Computed values

According to HISS, stannite Cu2CdSnSe4 [I-42m] (remark: doubtful) has a calculated widest gap in the density of states around EF of 1.194 eV. Measurements on it find a band gap of 0.96 eV (tetragonal).

According to DFT (r2SCAN), a Sb-for-Cd substitution in ilmenite CdSnO3 [R-3, rhombohedral] (1 in 8) has a calculated widest gap in the density of states around EF of 1.443 eV and a calculated energy separation between the highest filled and lowest empty states of 0.000 eV. Experimentally, undoped CdSnO3 (ilmenite, R-3) has a band gap of 3.07 eV.

According to hybrid DFT (HSE06), La2GaN3 [C2/c, monoclinic] has a calculated widest gap in the density of states around EF of 2.639 eV and a calculated energy separation between the highest filled and lowest empty states of 2.639 eV.

According to hybrid DFT (HSE06), a P-for-O substitution (site 2 of 3) in KLaTi2O6 [Imm2, orthorhombic] (1 in 24) has a calculated widest gap in the density of states around EF of 1.834 eV, a calculated energy separation between the highest filled and lowest empty states of 1.834 eV, a total magnetization of the cell of 1 Bohr magnetons and a maximum site-projected spin moment of 0.483 Bohr magnetons.

At the hybrid DFT (HSE06) level, B substituting for C in HgFeC4N4S4 [I-4] (12.5% B) (remark: doubtful) shows a calculated widest gap in the density of states around EF of 1.702 eV.

According to hybrid DFT (HSE06), Li6Nb2O7 [P-1, triclinic] has a calculated widest gap in the density of states around EF of 2.425 eV and a calculated energy separation between the highest filled and lowest empty states of 1.316 eV.

At the hybrid DFT (HSE06) level, a neutral Li interstitial in Na5H4F [R-3m, rhombohedral] (40-atom cell) shows a calculated widest gap in the density of states around EF of 4.670 eV and a calculated energy separation between the highest filled and lowest empty states of 0.000 eV.

At the CAM-B3LYP level, ordered Cd0.5Zn0.5Te [P1, triclinic] shows a calculated widest gap in the density of states around EF of 4.175 eV and a calculated energy separation between the highest filled and lowest empty states of 4.175 eV.

At the DFT (LDA) level, SbGaS2Te [Cc, monoclinic] shows a calculated widest gap in the density of states around EF of 0.985 eV and a calculated energy separation between the highest filled and lowest empty states of 0.985 eV.

According to MN12-SX, ScIn4AlN6 [P3m1, trigonal] has a calculated widest gap in the density of states around EF of 1.227 eV and a calculated energy separation between the highest filled and lowest empty states of 1.227 eV.

According to hybrid DFT (HSE06), a Cd-for-Lu substitution in thortveitite-type Lu2Si2O7 (1 in 6) has a calculated widest gap in the density of states around EF of 5.583 eV, a calculated energy separation between the highest filled and lowest empty states of 0.220 eV, a total magnetization of the cell of 1 Bohr magnetons and a maximum site-projected spin moment of 0.265 Bohr magnetons. Experiment gives undoped Lu2Si2O7 (C2/m) an optical gap of 7.15 eV (10 K, exciton peak in synchrotron VUV luminescence excitation).

At the hybrid DFT (HSE06) level, neutral antisite As on the In sublattice (next to 2 As and 2 P) in In2Ga4P3As3 [P1, triclinic] (24-atom cell) shows a calculated widest gap in the density of states around EF of 0.341 eV and a calculated energy separation between the highest filled and lowest empty states of 0.341 eV.